First-principles data

VTa2TiN4 (space group P3m1) by MACE-MPA-0 (machine-learned potential) => bulk modulus K 333 GPa
NaInTe (space group Cmcm, No. 63) by optB88-vdW (remark: doubtful: it includes the strain energy of another functional's geometry) => enthalpy of formation -0.60 eV atom⁻¹
FeCo₄Pt (space group F4̄3m, No. 216) by MACE-MPA-0 (machine-learned potential) (remark: without LO-TO splitting) => highest phonon wavenumber at q = 0 (without LO–TO splitting) 365 1/cm
Ti5Mo4 (space group P-3m1), -2.4% biaxial strain in the (10-10) plane by DFT-r2SCAN => mean atomic volume 15.7 Å^3/atom
AuSi₄Sb₂ (space group C2/m, No. 12) by DFT (LDA) => mean atomic volume 20.7 Å^3/atom
Cu₂CdSiSe₃Te (space group Cm, No. 8), at a pressure of 0.5 GPa by r²SCAN0 => calculated minimum vertical band gap 2.279 eV
Y₄HfRh₅ (space group P4/mmm, No. 123), +0.5% axial strain in the [001] direction by DFT-r2SCAN (remark: doubtful) => total energy per atom referenced to zero strain 0.173 meV/atom
PbHg₃S₄ (space group P4̄3m, No. 215) by DFT (LDA) => enthalpy of formation -0.35 eV atom⁻¹
V₂Ga₃ (space group P1̄, No. 2) by DFT-PBEsol (remark: doubtful: it relaxed to a cell whose proportions differ from the given one's by over 8%) => mean atomic volume 14.3 Å^3/atom
delafossite copper scandium oxide (space group R3̄m, No. 166) by DFT-PBEsol => bulk modulus K 148 GPa
Hf₂RuPt (space group Pmmm, No. 47) by DFT-PBEsol (remark: doubtful: it relaxed to a cell whose proportions differ from the given one's by over 8%) => DOS within ~0.4 eV of EF 0.750 states/eV per atom
Hg₂Zn₂Se₃Te (space group C2, No. 5) by PET-OMAD-S (machine-learned potential) => bulk modulus K 53 GPa
Zn₃SeTe₂ (space group C222, No. 21), (001) biaxial strain, ε = +0.75% by PBE0 => calculated minimum vertical band gap 1.712 eV
MgSn₅O₆ (space group P4mm, No. 99), at a pressure of 3 GPa by rev-vdW-DF2 (remark: doubtful: the gap is so narrow that the bands may be inverted) => directionally averaged hole effective mass (harmonic mean) 1.708 mₑ
GdLa₂O₄Cl (space group P4/mmm, No. 123) by DFT-HSE06 => directionally averaged hole effective mass (harmonic mean) 1.440 mₑ, maximum local spin moment 6.915 Bohr magnetons
ZrNbCAs (space group P3̄m1, No. 164), (101̄0) in-plane biaxial strain of +2.4%, no out-of-plane cell relaxation by DFT-r2SCAN => ⟨dNN⟩ 2.417 angstrom, shortest Nb–neighbor distance in the first coordination shell 2.264 angstrom, maximum distance from Nb to its first-shell neighbors 2.315 angstrom
Nb₃VCrN₅ (space group R3m, No. 160) by PET-OMat-S (machine-learned potential) => mean atomic volume 10.1 Å^3/atom
Ti₃S₅Te (space group P31m, No. 157) by r²SCAN+D3(BJ) => mean atomic volume 20.7 Å^3/atom
Bi₆Se₅ (space group C2/m, No. 12) by HSE12s+SOC => mean atomic volume 29.2 Å^3/atom
Bi2Sn3Sb6 (space group R3m), at 0.5 GPa by DFT-PBEsol => DOS within ~0.4 eV of EF 0.408 states/eV per atom
strontium iron molybdate (space group I4/mmm, No. 139) by BEEF-vdW => calculated band gap 0.00 eV; vs lab value: band gap 0 eV (a metal, no gap)
Zr2Ta2NbNi (space group C2/m) by DFT-r2SCAN => enthalpy of formation -0.07 eV atom⁻¹
UPt4Ag (space group F-43m) by DFT-PBEsol => polycrystalline P-wave velocity 4.464 km/s, transverse wave speed cT in a polycrystalline solid 2.380 km/s, elastic Debye temperature θD 307.0 K
Cd₂PtSn (space group Cmc2₁, No. 36) by MACE-MPA-0 (machine-learned potential) => enthalpy of formation -0.28 eV atom⁻¹